Calculated properties

[GGA-PBEsol] Co2B (space group I4/mcm), at 2.5 GPa: net magnetization = 0.6 Bohr magnetons per atom; vs measured: Co2B (Al2Cu type, I4/mcm) at ambient pressure: saturation moment per atom 0.507 μB (bulk magnetic measurements)
[MACE-MPA-0 (machine-learned potential)] Hf5Mn4Cu (space group P4/mmm) (remark: without LO-TO splitting): highest optical phonon frequency at Γ = 198 cm^-1
[r²SCAN] PbSnZnSe3 (space group I4mm), at 1 GPa: relative volume change = -2.464 %
[r²SCAN] Y2Ag2MgGa2 (space group P-1), P-1 configuration: average volume per atom = 21 A^3/atom
[MACE-MPA-0+D3(BJ) (machine-learned potential)] Mg2Hg2S3Te (space group R3m): G_H = 12.72 GPa, modulus of elasticity (Hill average) = 35.03 GPa, C11 = 72.33 GPa, C12 = 38.88 GPa, C13 = 32.39 GPa, C33 = 73.63 GPa
[r2SCAN+D3(BJ)] Hf2PtS4Se2 (space group Cm): hole effective mass (harmonic mean over directions) = 0.474 m_0
[r2SCAN+rVV10] Mn2CoS2O4 (space group Cm), under uniaxial strain of -0.8% in the [010] direction: net magnetization = 0.7 Bohr magnetons per atom
[SevenNet-l3i5+D3(BJ) (machine-learned potential)] C2H8MgN2O4S2 (space group P21/c), at 4 GPa: average volume per atom = 10 A^3/atom; vs measured: C2H8MgN2O4S2 (P21/c) at ambient pressure: volume 12.83 Å³/atom (diffraction)
[r²SCAN] Eu2Rh2Al8SiGe3 (space group I4mm), at 8 GPa: net magnetization = 0.9 Bohr magnetons per atom
[PBEsol+SOC] Cu8SnGe (space group P422), under uniaxial strain of -0.5% in the [110] direction: calculated energy gap = 0.0 eV
[r²SCAN] Sr2Ca2MgCdP4 (space group Cm), under uniaxial strain of -1% in the [100] direction: average volume per atom = 25 A^3/atom
[MACE-MPA-0 (machine-learned potential)] Mg2ZrRh4Ge (space group P4/mmm): K_0 = 163 GPa
[MACE-MPA-0 (machine-learned potential)] Y4PSe2Te (space group P2/m) (remark: without LO-TO splitting): highest optical phonon frequency at Γ = 286 cm^-1
[rVV10] C2Cl6Zn (space group P21/c), at 2 GPa: hole effective mass (harmonic mean over directions) = 1.377 m_0
[PET-OMat-S (machine-learned potential)] SrPd5Ge2 (space group Immm), +3.6% equibiaxial strain in (001): E_strain = 22.20 meV atom⁻¹, mean in-plane stress σ_∥ (positive = tensile) = 5.285 GPa
[N12] La2PtAs2 (space group P63/mmc), +1.5% biaxial strain in the (0001) plane: average volume per atom = 25 A^3/atom
[r²SCAN] TaW4MoC6 (space group P3m1): electronic density of states near the Fermi level (within about 0.4 eV) = 0.420 states/eV per atom
[r2SCAN-L] RuNiCoGa (space group F-43m): formation energy = -0.1 eV atom⁻¹
[GGA-PBEsol] PuGe2 (space group C2/c), under uniaxial strain of +1.5% in the [001] direction (remark: doubtful: the cells may differ in a second way, such as a distortion that only some of them made, so their differences needn't come from the stated change): average volume per atom = 21 A^3/atom; vs measured: unstrained PuGe2 (I41/amd): volume 19.36 Å³/atom (diffraction)
[GGA-PBEsol] RbReF6 (space group R-3), at the lattice parameters of CsReF6: mean nearest-neighbour (NN) spacing = 2.045 Å, average nearest-neighbor distance at the 12-coordinate Rb site = 3.188 Å
[GGA-PBEsol] BaPbTe2 (space group P4/mmm) (remark: without LO-TO splitting): highest optical phonon frequency at Γ = 129 cm^-1
[PET-OMat-S (machine-learned potential)] Cr3Pd (space group Pm-3n): K_0 = 110 GPa
[vdW-DF2] Al5As4Sb (space group I-4), under uniaxial strain of +2.25% in the [001] direction, other dimensions fixed: electron effective mass m* = 0.06 m_0
[r²SCAN] LaAuZn2Si (space group Imm2), -2.4% uniaxial strain along [100]: average volume per atom = 19 A^3/atom